Within AM05, ScBN₂ (space group P3m1, trigonal) is found to have a hole mass (harmonic mean over directions) of 0.963 m_e.
Within DFT-PBEsol, RbYTiO4 (space group I4mm) (remark: doubtful) is found to have a hole mass (harmonic mean over directions) of 3.621 m_e.
Within mBJ, CaSrZr₂O₆ (space group P4/mmm, tetragonal) (remark: doubtful) is found to have a hole mass (harmonic mean over directions) of 1.509 m_e.
Sn₃SrNb₂O₉ (space group P3̄m1, trigonal) was studied in BLYP, where its hole mass (harmonic mean over directions) equals 0.681 m_e.
Within r²SCAN+SOC, SnWO₅ (space group Pmc2₁, orthorhombic) (+2% [001] uniaxial strain, lateral dimensions fixed) is found to have a hole mass (harmonic mean over directions) of 5.035 m_e, an energy relative to the unstrained cell of 0.705 meV/atom and a uniaxial stress, positive in tension of 0.706 GPa.
Within GLLB-SC, MgZnO₂ (space group P3m1, trigonal) (biaxial ε∥ = -2%, (101̄0) plane) (remark: doubtful) is found to have a hole mass (harmonic mean over directions) of 1.050 m_e.
NaLiTaVO₆ (space group R3, rhombohedral) was studied in GLLB-SC, where its hole mass (harmonic mean over directions) equals 2.958 m_e.
Within optB88-vdW, CdGa₂S₄ (cadmium gallium sulfide) (space group Fd3̄m, cubic) is found to have a hole mass (harmonic mean over directions) of 0.744 m_e, a shear modulus (Hill average) of 22.94 GPa, a Young's modulus (Hill average) of 62.27 GPa, an elastic constant C11 of 82.92 GPa and an elastic constant C12 of 67.46 GPa. Measurements on CdGa2S4 (I-4) find a hole mass of 0.59 m_e (single crystal, 10 K, analysis of measured exciton spectra).
RbLiMgF₄ (space group P4/mmm, tetragonal) was studied in DFT-PBE (remark: doubtful), where its hole mass (harmonic mean over directions) equals 4.263 m_e.
Within DFT-PBE, ZrHfO₄ (space group P2₁, monoclinic) (remark: doubtful) is found to have a hole mass (harmonic mean over directions) of 2.469 m_e.
Within DFT (r2SCAN), BaPbZr₂O₆ (space group I4̄2m, tetragonal) is found to have a hole mass (harmonic mean over directions) of 1.219 m_e.
Al₂AsSb (space group P3m1, trigonal) (+2% [0001] uniaxial strain, lateral dimensions fixed) was studied in PBE+D3(BJ), where its hole mass (harmonic mean over directions) equals 0.214 m_e, its energy relative to the unstrained cell equals 4.107 meV/atom and its uniaxial stress, positive in tension equals 2.511 GPa.
GaAl₃P₃As (space group Cm, monoclinic) (biaxial ε∥ = +1%, (001) plane) was studied in DFT-PBE, where its hole mass (harmonic mean over directions) equals 0.270 m_e.
YScIn₂N₄ (space group Pm, monoclinic) was studied in LAK, where its hole mass (harmonic mean over directions) equals 0.670 m_e.
Li8HfO6 (space group R-3) (+1% biaxial strain in the (0001) plane) was studied in GLLB-SC, where its hole mass (harmonic mean over directions) equals 1.934 m_e.
Within AM05, MgHfO₃ (magnesium hafnate) (space group I4/mcm, tetragonal) (remark: doubtful) is found to have a hole mass (harmonic mean over directions) of 0.761 m_e.